Computed values

| formula | space group | system | functional | remark | result | measured |
|---|---|---|---|---|---|---|
| BaMgF4 | Cmc21, no. 36 | - | r²SCAN+rVV10 | - | lowest optical phonon frequency 61 cm-1; max. Gamma-point phonon frequency (incl. LO/TO splitting) 593 cm-1; total bandwidth of hyperbolic dispersion 381 cm-1; lowest polar phonon frequency 61 cm-1 | - |
| Sn5Se7 | C2/m, no. 12 | - | HSE06+D3 | without scattering by electrons | lattice thermal conductivity along the a axis at 300 K from the Boltzmann transport equation with HSE06 0.75 W m⁻¹ K⁻¹; lattice thermal conductivity along the b axis at 300 K from the Boltzmann transport equation with HSE06 1.76 W m⁻¹ K⁻¹; κ_L along c at 300 K (HSE06, phonon BTE) 0.63 W m⁻¹ K⁻¹; maximum directional lattice thermal conductivity κ_lat at T = 300 K (BTE with HSE06 force constants) 1.76 W m⁻¹ K⁻¹; average lattice thermal conductivity without isotope scattering at 300 K from the Boltzmann transport equation using HSE06 1.05 W m⁻¹ K⁻¹ | - |
| CuCrTeO6 | P21, no. 4 | - | r²SCAN+U | - | K_0 185 GPa | - |
| CuPt-ordered InGaP2 | - | - | G₀W₀@r²SCAN, before the exciton | - | calculated E_g (G0W0, no excitonic correction) 1.59 eV | - |
| Zn3BeTe4 | P-43m, no. 215 | - | DFT (r2SCAN) | - | κ_ph,a (300 K, r2SCAN BTE) 15.30 W m⁻¹ K⁻¹; κ_ph(300 K) parallel to b from the Peierls–Boltzmann equation at the r²SCAN level 15.30 W m⁻¹ K⁻¹; lattice thermal conductivity along [001] at 300 K obtained by solving the BTE with r2SCAN force constants 15.30 W m⁻¹ K⁻¹; phonon MFP at 50% of cumulative κ_L at 300 K from the Boltzmann transport equation with r2SCAN 198.0 nm; isotope-pure κ_ph at T = 300 K, averaged over directions (BTE, r2SCAN) 16.15 W m⁻¹ K⁻¹; r2SCAN BTE 4ph share of heat-carrying phonon scattering at T = 300 K 15.0 % | - |
| cubic La2O3 | - | temperature: 600 | DFT (r2SCAN) | - | lattice thermal conductivity along [001] at 600 K obtained by solving the BTE with r2SCAN force constants 3.42 W m⁻¹ K⁻¹ | - |
| Ag3TaSe4 | P-43m, no. 215 | - | DFT (r2SCAN) | - | electronic contribution to the dielectric constant 5.17 | - |
| MgHg2Cd2Te5 | I-4m2, no. 119 | - | r²SCAN+rVV10 | - | calculated Kane energy at the minimum direct band gap 6.22 eV | - |
| SrSn3S4 | R-3m, no. 166 | - | r²SCAN+rVV10 | - | magnetic moment 0.00 μB per atom | - |
| Sc4Bi3Se | Cmmm | - | r²SCAN, from the optical spectrum | - | intraband plasma energy ħω_p 3.25 eV | - |
| chalcopyrite ZnSnSb2 | - | - | Boltzmann equation in r²SCAN+rVV10 | - | Wigner coherence term as a fraction of the total lattice thermal conductivity at 300 K (r2SCAN, Boltzmann transport) 1.00 %; lattice thermal conductivity anisotropy ratio κ_max/κ_min at 300 K (BTE, r2SCAN) 1.05; κ_lat along the lowest-conductivity axis (T = 300 K, BTE, r²SCAN) 12.00 W m⁻¹ K⁻¹; ⟨Γ/ω⟩ (phonon BTE, r2SCAN, 300 K) 0.80 %; average κ_lat (r2SCAN+vdW, 300 K) 12.4 W m⁻¹ K⁻¹ | thermal conductivity 4.1 W/(m K) (polycrystal, 85% dense, 295 K, less the electrons' part, laser flash) |
| In2TeSe2 | I41md, no. 109 | - | r²SCAN+rVV10 | - | formation energy -0.58 eV atom⁻¹ | - |
| (311) BiSe2 surface | C2/m, no. 12 | - | r²SCAN+rVV10 | - | surface energy per unit area 0.43 J m-2 | - |
| (301) Ta8Fe surface | I4/mmm, no. 139 | - | DFT (r2SCAN) | - | E_vac − E_F 4.73 eV | - |
| La3RuAg | Pnma, no. 62 | - | r²SCAN+rVV10 | - | K_0 36 GPa | - |
| AlSb | - | - | r²SCAN+rVV10, Reuss's bound at 300 K | - | K_R (300 K, r2SCAN+rVV10) 56.3 GPa | bulk modulus 56 GPa |